First-principles data

Task: estimate the PBE result for NbWO4 (Pmn21).
Answer: volume 11.6 Å³/atom

Experiment gives MgZnO2 (alloy, P63mc) a band gap of 4.5 eV (film).
Task: estimate the SCAN result for MgZnO2 (Pmc21) (+4.5% shear strain between [001] and [100]).
Answer: computed band gap 2.53 eV

Q: What does PBE give for Pb2TiHfO6 (Amm2)?
A: The computed smallest direct gap is 2.290 eV.

Q: What does r2SCAN give for Al3PAs2 (Imm2)?
A: The energy of formation is -0.67 eV/atom.

Q: What does HSE06@PBE give for Y2Ga2AlInN6 (No. 1) (+1.6% (001) biaxial strain)?
A: The computed smallest direct gap is 3.127 eV.

Task: estimate the r2SCAN result for BaCaZr2O6 (No. 121).
Answer: energy of formation -3.55 eV/atom

Task: estimate the PBE result for GeSi2C2Sn (Cm).
Answer: density of states within about 0.2 eV of the Fermi level 0.098 states/eV per atom

Q: What does PBEsol give for Ba2BiTaO6 (No. 25)?
A: The volume is 17.4 Å³/atom.

Task: estimate the SevenNet-0 (machine-learned potential) result for CaHgOS (No. 186) (+1.6% (0001) biaxial strain).
Answer: lowest optical phonon at the zone centre (negative if imaginary) 26.24 cm⁻¹

Q: What does r2SCAN give for PdMg4 (No. 68)?
A: The density is 3.106 g/cm³, the mean distance to the nearest neighbour is 2.631 Å, the lattice constant a is 6.200 Å, the lattice constant b is 11.36 Å, the lattice constant c is 6.185 Å and the mean distance from the Mg site to its 2 nearest neighbours is 2.676 Å.

Measurements on unstrained ThSn3 (Pm-3m) find a volume of 26.31 Å³/atom (diffraction).
Q: What does PET-MAD-S 1.6 (machine-learned potential) give for AuCu3-type ThSn3 (-2% (001) biaxial strain)?
A: The volume is 25.8 Å³/atom.

Task: estimate the PET-OMat-S (machine-learned potential) result for AgIn2Sn (No. 65) (remark: doubtful: it relaxed to a cell whose proportions differ from the given one's by over 8%).
Answer: lowest optical phonon at the zone centre (negative if imaginary) -41.28 cm⁻¹

Task: estimate the PBE result for hafnium monocarbide (No. 186) (initialized in form 2 of P63mc).
Answer: volume 15.9 Å³/atom

Task: estimate the WC result for YAlTaNbO8 (No. 3).
Answer: computed band gap 3.35 eV

Q: What does PBE+U give for BaSrHfTiO6 (No. 47) (remark: doubtful)?
A: The hole mass (harmonic mean over directions) is 1.243 m_e.

Task: estimate the LDA result for ScInAl2As4 (No. 156) (-1.5% (0001) biaxial strain).
Answer: strain normal to the (0001) plane 1.132 %